DFT results

1. Y₅Sn₃ (No. 193): LAK magnetic moment 0.00 μB per atom
2. SrB6 (Pm-3m): PBE+D3 formation energy per atom -0.47 eV atom⁻¹ [observed: formation enthalpy = -50.4 kcal/mol (298 K)]
3. pyrochlore Y₂Ti₂O₇: revPBE+D3 average volume per atom 11.7 Å³/atom [observed: volume = 11.70 Å³/atom (293 K, diffraction)]
4. CsLaP₄O₁₂ (No. 4): DFT (LDA) computed Eg (direct) 5.40 eV
5. rock-salt TmAs (Fm-3m): B3LYP average volume per atom 24.3 Å³/atom [observed: volume = 23.28 Å³/atom (diffraction)]
6. antifluorite Mg₂Ge: revPBE+D3 second-order elastic constant C33 121 GPa, second-order elastic constant C44 49.6 GPa, second-order elastic constant C66 49.6 GPa [observed: C44 = 46.5 GPa]
7. Cs₂HgSn₃S₈ (No. 19), structure from r2SCAN with the rVV10 vdW correction: CAM-B3LYP computed energy band gap 5.23 eV [observed: band gap = 2.72 eV (orthorhombic)]
8. Ru2VGe (Fm-3m): r2SCAN+rVV10 m_spin(V) 1.03 μ_B
9. ThSi2-type BaGe₂: r2SCAN+D4 formation energy per atom -0.58 eV atom⁻¹
10. K₂Ce(PO₄)₂ (No. 141): r2SCAN+rVV10 formation energy per atom -2.82 eV atom⁻¹
11. BaZnP₂O₇ (No. 2): PBE0 computed Eg (direct) 7.21 eV
12. LiOH (No. 129): r2SCAN+rVV10 formation energy per atom -1.66 eV atom⁻¹ [observed: formation enthalpy = -487.2 kJ/mol (tetragonal, 298 K)]
13. Fe2MnGa (Fm-3m): DFT-PBEsol average volume per atom 11.1 Å³/atom
14. alpha-Na₂B₄O₇ (No. 2): rVV10 average volume per atom 11.3 Å³/atom [observed: volume = 10.13 Å³/atom (diffraction)]
15. Ba5Nb4O15 (P-3m1): r2SCAN+rVV10 static relative permittivity 54.5 [observed: static permittivity = 39 (ceramic, at 4.7 GHz)]
16. CsGdHgSe₃ (No. 63): vdW-DF2 average volume per atom 35.4 Å³/atom [observed: volume = 30.58 Å³/atom (153 K, diffraction)]
17. pyrite-type NiSe2 (Pa-3): PBE0 average volume per atom 18.8 Å³/atom [observed: volume = 17.65 Å³/atom (diffraction)]
18. B2 ScIr (No. 221): BLYP average volume per atom 17.5 Å³/atom [observed: volume = 16.48 Å³/atom (diffraction)]
19. CdCl2-type NiI₂, cell and atomic positions from r²SCAN+U+rVV10: DFT-PBEsol (remark: on the structure from r²SCAN+U+rVV10, of the electrons alone, at long wavelengths) refractive index (RI) 3.40, birefringence 0.163
20. diamond-cubic Ge (No. 227): SCAN longitudinal sound speed 5.22 km s⁻¹, S-wave velocity VS 3.20 km s⁻¹, Debye temperature 368 K [observed: longitudinal speed of sound = 5.41 km/s, transverse speed of sound = 3.1 km/s (293 K), Debye temperature = 360 K (diamond type)]
21. C15 HfV₂: LAK average volume per atom 17.8 Å³/atom [observed: volume = 16.87 Å³/atom (diffraction)]
22. β-GaS (P63/mmc): MS2, Reuss's bound, as under hydrostatic pressure bulk modulus B0 2 GPa [observed: bulk modulus = 37 GPa]
23. CrB-type YSi (No. 63): r2SCAN+rVV10 formation energy per atom -0.93 eV atom⁻¹ [observed: formation enthalpy = -135 kJ/mol (298 K)]
24. griceite (LiF): DFT-PBE static relative permittivity 11.1 [observed: static permittivity = 8.81]